Calculated properties

We ran r2SCAN meta-GGA on KBiSe2 in R3m (at 4.5 GPa) (remark: without LO-TO splitting) and found that its maximum zone-center phonon frequency (no LO-TO splitting) is 179 cm-1. When hexagonal ZnS is calculated with HISS (remark: without LO-TO splitting), the maximum zone-center phonon frequency (no LO-TO splitting) is 348 cm-1. Measurements on ZnS (F-43m) find a highest zone-centre phonon of 278 cm⁻¹ (at 16 K, by Raman scattering). When Bi$_3$AsSe$_6$ in R3m is calculated with r2SCAN+D3(BJ) (remark: without LO-TO splitting), the maximum zone-center phonon frequency (no LO-TO splitting) is 208 cm-1. We ran PET-MAD-S 1.6 (machine-learned potential) on Li$_7$P in Fm-3m (remark: without LO-TO splitting) and found that its maximum zone-center phonon frequency (no LO-TO splitting) is 420 cm-1. We ran HSEsol on Y$_3$MgN in Pm-3m (remark: without LO-TO splitting) and found that its maximum zone-center phonon frequency (no LO-TO splitting) is 330 cm-1. When PdV$_6$Si in Pm-3 is calculated with GGA-PBEsol (remark: without LO-TO splitting), the maximum zone-center phonon frequency (no LO-TO splitting) is 332 cm-1. We ran GGA-PBEsol on In$_4$GeS$_3$ in I4/mmm (uniaxially strained by +2% along [100]) (remark: without LO-TO splitting) and found that its maximum zone-center phonon frequency (no LO-TO splitting) is 215 cm-1. When AuMnSc$_2$C in P4/mmm (under 4 GPa) is calculated with MACE-MPA-0 (machine-learned potential) (remark: not the ground state; without LO-TO splitting), the maximum zone-center phonon frequency (no LO-TO splitting) is 600 cm-1. When Zn$_4$Si$_3$GeN$_8$ in P1 (under 1.5 GPa) is calculated with GGA-PBEsol (remark: without LO-TO splitting), the maximum zone-center phonon frequency (no LO-TO splitting) is 902 cm-1. We ran HSE06 hybrid DFT on Zn$_3$Pt$_2$Sr in P6/mmm (remark: without LO-TO splitting) and found that its maximum zone-center phonon frequency (no LO-TO splitting) is 220 cm-1. We ran GFN1-xTB (tight binding) on Al$_4$NPAs$_2$ in P-42m (remark: without LO-TO splitting) and found that its maximum zone-center phonon frequency (no LO-TO splitting) is 403 cm-1. When CuRb$_3$I$_2$ in Immm is calculated with PET-MAD-S 1.6 (machine-learned potential) (remark: without LO-TO splitting), the maximum zone-center phonon frequency (no LO-TO splitting) is 85 cm-1. When Hf2WN3 in Immm (on the lattice of Hf2CrN3) is calculated with GGA-PBEsol (remark: without LO-TO splitting), the maximum zone-center phonon frequency (no LO-TO splitting) is 586 cm-1. We ran GGA-PBEsol on WBaAs$_3$ in C2/m (under 1.5 GPa) (remark: without LO-TO splitting) and found that its maximum zone-center phonon frequency (no LO-TO splitting) is 291 cm-1. When Cs2NaLiTe2 in P-4m2 is calculated with GGA-PBEsol (remark: without LO-TO splitting), the maximum zone-center phonon frequency (no LO-TO splitting) is 260 cm-1. When MnFeB2 in Amm2 (+4.5% biaxial strain in the (001) plane) is calculated with GGA-PBEsol (remark: without LO-TO splitting), the maximum zone-center phonon frequency (no LO-TO splitting) is 678 cm-1. When RuInLiH6 in P312 is calculated with DFT-LDA (remark: without LO-TO splitting), the maximum zone-center phonon frequency (no LO-TO splitting) is 1970 cm-1. When CuLaSr$_2$ in P4mm is calculated with HSE06 hybrid DFT (remark: without LO-TO splitting), the maximum zone-center phonon frequency (no LO-TO splitting) is 110 cm-1. We ran HSE06 hybrid DFT on Ir$_4$YCa in F-43m (under biaxial strain of +2% in the (001) plane) (remark: without LO-TO splitting) and found that its maximum zone-center phonon frequency (no LO-TO splitting) is 233 cm-1. When InAgTe$_2$ in I-42m (under biaxial strain of -0.5% in the (110) plane) is calculated with r2SCAN meta-GGA (remark: without LO-TO splitting), the maximum zone-center phonon frequency (no LO-TO splitting) is 209 cm-1. In the lab, unstrained InAgTe2 (I-42d) shows a highest zone-centre phonon of 168 cm⁻¹ (far-infrared reflectivity). We ran GGA-PBEsol on SrCaO4 in C2 (+3% biaxial strain in the (001) plane) (remark: without LO-TO splitting) and found that its maximum zone-center phonon frequency (no LO-TO splitting) is 863 cm-1. We ran GGA-PBEsol on SnCr$_2$ in I4/mmm (remark: without LO-TO splitting) and found that its maximum zone-center phonon frequency (no LO-TO splitting) is 332 cm-1. When Na$_6$OTe$_2$ in P-3m1 is calculated with GGA-PBEsol (remark: without LO-TO splitting), the maximum zone-center phonon frequency (no LO-TO splitting) is 364 cm-1. We ran GGA-PBEsol on Sr2CdO3 in Imm2 (+2.4% biaxial strain in the (001) plane, other dimensions held) (remark: doubtful: the cells may differ in a second way, such as a distortion that only some of them made, so their differences needn't come from the stated change; without LO-TO splitting) and found that its maximum zone-center phonon frequency (no LO-TO splitting) is 446 cm-1.